Calculated properties

[DFT-r2SCAN] YSb3Te6 in R3m, no. 160: calculated density = 5.90 g/cm^3, energy relative to competing phases = 15 meV per atom, cohesive energy (E_coh) = 3.04 eV/atom
[the RPA on formation and cohesion (on r2SCAN's orbitals)] GaAl(PO4)2 in C2, no. 5: cohesive energy in the random-phase approximation = 5.27 eV/atom, formation energy E_f at the RPA level = -2.58 eV/atom
[DFT-r2SCAN] scheelite SrWO4 in I41/a, no. 88: formation energy from the elements = -2.89 eV/atom [observed: formation enthalpy -393 kcal/mol, or -2.84 eV/atom (298 K)]
[DFT-r2SCAN] Hf2MoIn in Fm-3m, (111) surface: surface energy σ = 2.03 J m⁻²
[DFT-HSE06] MnV2O5 in Cmcm: calculated band gap = 2.34 eV
[r2SCAN+rVV10] MgCd2Te3 in Cc: modulus of elasticity in shear = 13 GPa, Young's modulus E = 36 GPa
[r2SCAN+rVV10] Tl2MnSnTe4 in I-42m, no. 121: cell volume per atom = 32.2 A^3/atom [observed: volume 31.72 Å³/atom (175 K, diffraction)]
[DFT-r2SCAN] NbCrGe in P-62m, no. 189, (11-21)-oriented surface: surface energy σ = 1.85 J m⁻²
[DFT-r2SCAN] SrCaMgSi2O7 in P21, no. 4: cell volume per atom = 13.3 A^3/atom
[HSEsol] Tl2ZrSe3 in P21/m, no. 11: magnetization M = 0.00 Bohr magnetons per atom
[r2SCAN+rVV10] Hg2InBi5 in Cm, no. 8, (110)-oriented surface: surface energy σ = 0.42 J m⁻²
[DFT-r2SCAN] Sc4AuCd3 in P4/mmm, (110) surface: work function Φ = 3.91 eV
[DFT-r2SCAN] Ti2ZnGa3 in Cmmm, no. 65, (151)-oriented surface: surface energy σ = 1.59 J m⁻²
[diffusion Monte Carlo on cohesion (with LDA's fixed nodes, against r2SCAN)] baryte (BaSO4): DMC correction to the cohesive energy = -0.09 eV/atom
[DFT-r2SCAN] AgAsO2 in P21, no. 4: modulus of elasticity in shear = 17 GPa, Young's modulus E = 43 GPa
[DFT-r2SCAN] CaSc2O in R-3m, no. 166: calculated density = 3.01 g/cm^3, energy relative to competing phases = 223 meV per atom, cohesive energy (E_coh) = 4.64 eV/atom, DOS at the Fermi level = 0.36 per eV per atom